First-principles data

When Fe5B2P (I4/mcm) (+4.5% (001) biaxial strain) is calculated with GGA-PBEsol, the magnetic moment is 1.06 μB per atom. Measurements on unstrained Fe5B2P (tetragonal Cr5B3-type, I4/mcm) find a saturation moment per atom of 1.075 μB (single crystal, magnetisation). We ran GGA-PBE on Ba2TiSnO6 (P4/mmm) (+4.5% (001) biaxial strain, out-of-plane dimension fixed) (remark: doubtful) and found that its strain energy E_s is 51.05 meV per atom. When NiCdO4 (Amm2) is calculated with LDA, the DOS within ~0.2 eV of E_F is 0.510 states/eV per atom and the largest on-site spin moment is 0.001 Bohr magnetons. When Fe6As2P (Imm2) is calculated with GGA-PBE, the largest on-site spin moment is 2.560 Bohr magnetons. We ran optB88-vdW on CdCoTe2 (R3m) (remark: not the ground state) and found that its volume per atom is 29.4 Å³/atom. We ran PBEsol+D3 on KRbInNaCl6 (F-43m) (remark: doubtful) and found that its m_h* (harmonic average over directions) is 1.567 m_0. We ran GGA-PBE on Ga2AlPAs2 (Pm) (+1% (001) biaxial strain) and found that its m_h* (harmonic average over directions) is 0.166 m_0. We ran AM05 on In3GaAs4 (P-43m) (on the lattice of In3GaSb4) and found that its calculated band gap is 0.00 eV. Experimentally, unstrained In0.75Ga0.25As (alloy, F-43m) has a band gap of 0.57 eV (12 K, band-to-band photoluminescence peak). When Sr2LaTaO6 (Pmm2) (at 2 GPa) is calculated with HSE06@PBE, the calculated E_g (direct) is 4.226 eV. When AgReO4 (I41/a) is calculated with PET-MAD-S 1.6 (machine-learned potential), the volume per atom is 14.0 Å³/atom. In experiments on it, the volume is 14.18 Å³/atom (297 K, diffraction). When BaPbTi2O6 (Amm2) (+1.5% (001) biaxial strain, out-of-plane dimension fixed) is calculated with GGA-PBEsol, the strain energy E_s is 5.825 meV per atom and the average in-plane normal stress (+ tensile, − compressive) is 5.140 GPa. We ran PET-OMat-S (machine-learned potential) on Cd4Zn4S7Se (P3m1) and found that its volume per atom is 23.6 Å³/atom. When Al2Ga2P3As (Pm) (at 1 GPa) is calculated with GW (G₀W₀@PBE), the calculated band gap is 1.91 eV. We ran GGA-PBEsol on GaAl3Sb2As2 (Amm2) and found that its heat of formation is -0.22 eV/atom. We ran GGA-PBEsol on BaCuF4 (Cmc21) (under uniaxial strain of -1% in the [100] direction) (remark: doubtful) and found that its uniaxial stress (tension positive) is -0.505 GPa. When Ta3NbAs3P (C2) is calculated with GGA-PBE, the volume per atom is 17.2 Å³/atom. We ran PET-OMat-S (machine-learned potential) on TiAl2 (Cmmm) (under uniaxial strain of +2.4% in the [100] direction) and found that its strain energy E_s is 4.094 meV per atom and its uniaxial stress (tension positive) is 3.414 GPa. When Ca2TiSnO6 (Pmm2) is calculated with GGA-PBEsol, the heat of formation is -2.68 eV/atom. When Mn4GaAlB4 (C2/m) is calculated with GGA-PBE, the magnetic moment is 0.17 μB per atom. When Ta7Mn6C8 (P6/m) is calculated with GGA-PBE, the unit-cell parameter a is 9.567 Å and the c is 2.992 Å. We ran MACE-MPA-0 (machine-learned potential) on HfZr2Ni3Al3 (Amm2) (+0.75% (001) biaxial strain) and found that its volume per atom is 16.0 Å³/atom. When Ag2In3 (C2/m) (at 1 GPa) is calculated with r²SCAN (remark: doubtful: the k-mesh, or the interpolation on it, may be too coarse), the DOS within ~0.2 eV of E_F is 0.337 states/eV per atom. When stage-2 lithiated graphite (LiC12) (ε = +2.4% along [1-100], all other strain components zero) is calculated with PBE+D3(BJ), the average nearest-neighbor distance ⟨d_NN⟩ is 1.504 Å, the minimum first-shell distance around Li is 2.336 Å and the maximum first-shell bond length around lithium is 2.354 Å. When Li3N (P6/mmm) (under uniaxial strain of +0.5% in the [0001] direction) is calculated with GGA-PBEsol (remark: doubtful), the ε(0) is 10.9. Measurements on unstrained Li3N (P6/mmm) find a static permittivity of 10.5 (in the basal plane, infrared reflectivity).